DFT results

NbSb (P2_13, cubic); DFT-r2SCAN; average volume per atom 20.1 Å3/atom
LaUPu2O8 (Pmmm, orthorhombic); DFT-r2SCAN; density of states at the Fermi energy including spin-orbit interaction 0.37 per eV per atom
tau-boride Nb2Co21B6; DFT-r2SCAN; 4d-projected local density of states at the Fermi level per eV per niobium atom 0.42; 3d-projected local density of states at the Fermi level per eV per cobalt atom 0.80; 2p-projected local density of states at the Fermi level per eV per boron atom 0.16
lithium manganese phosphate (Cmcm, orthorhombic); r²SCAN+U; ⟨V_Bader⟩(Li) 3.2 Å3; ⟨V_Bader⟩(Mn) 9.8 Å3; ⟨V_Bader⟩(P) 2.8 Å3; ⟨V_Bader⟩(O) 14.3 Å3
CsHgI (P-3m1, trigonal); r²SCAN+rVV10; average volume per atom 47.6 Å3/atom
BaSrPd2In4 (Amm2, orthorhombic); DFT-r2SCAN; plasma frequency 3.80 eV; rms band velocity at the Fermi level 6.13 ×10⁵ m/s; interconnect figure of merit ρλ 22.2 ×10⁻¹⁶ Ω m²; ħω_p,min 3.71 eV; largest principal value of ωp 3.90 eV; ρλ product along the best axis 21.4 ×10⁻¹⁶ Ω m²
Y3Si (Pnma, orthorhombic); DFT-r2SCAN; stiffness matrix element C11 111 GPa; stiffness matrix element C12 44.2 GPa; stiffness matrix element C13 40.9 GPa; stiffness matrix element C22 97.0 GPa; stiffness matrix element C23 28.7 GPa; stiffness matrix element C33 90.8 GPa
Cu2CdGeSeS3 (Cm, monoclinic); r²SCAN shifted to the HSE06 gap; n (λ = 589 nm, E at 7° to a) 3.01; refractive index nb at 589 nm 3.02; refractive index at 589 nm nearly normal to the ab plane 3.16
La2Co2In (Cmmm, orthorhombic); r²SCAN+SOC; Co orbital magnetic moment (spin quantization axis along a) 0.075 Bohr magnetons; μ_orb of Co (spins ∥ c) 0.069 Bohr magnetons
NbCo2Cu (P4/mmm, tetragonal); DFT-r2SCAN; magnetization M 0.00 μB/atom
Zn3Ga8 (Pm-3m, cubic); DFT-r2SCAN; volume-normalised absorption cross-section of a small spherical particle in water over 400–700 nm 6.3 μm²/μm³; volume-normalised absorption cross-section of a small spherical particle in water over 700–1350 nm 1.5 μm²/μm³
KTl2UCl8 (P2/m, monoclinic); r²SCAN+rVV10; nearest-neighbour U–Cl distance 2.50 Å; nearest-neighbour Tl–Cl distance 2.88 Å; nearest-neighbour K–Cl distance 3.10 Å
CuMoTeO6 (P2_12_12, orthorhombic); r²SCAN+U+rVV10; size of the spin moment per copper atom with spin-orbit interaction included 0.74 Bohr magnetons; net spin moment with SOC 1.00 μB per formula unit
TiFe2Pd6 (Fmmm); DFT-r2SCAN; Vzz at the Ti nucleus 0.97 ×10²¹ V/m²; EFG asymmetry parameter η at the Ti site 0.04; Ti quadrupolar coupling constant CQ (absolute value) 5.79 MHz; maximum titanium nuclear quadrupole resonance (NQR) frequency 1.24 MHz; Vzz at the Fe nucleus 2.87 ×10²¹ V/m²; EFG asymmetry parameter η at the Fe site 0.11
Mg3Ga2 (Immm, orthorhombic); DFT-r2SCAN; real permittivity ε′ at 633 nm -2.0; imaginary dielectric function ε2(633 nm) 39
C4H7K3O12P2 (P-1, triclinic); r²SCAN+rVV10; average volume per atom 11.9 Å3/atom [experimental value: volume 12.42 Å³/atom (diffraction)]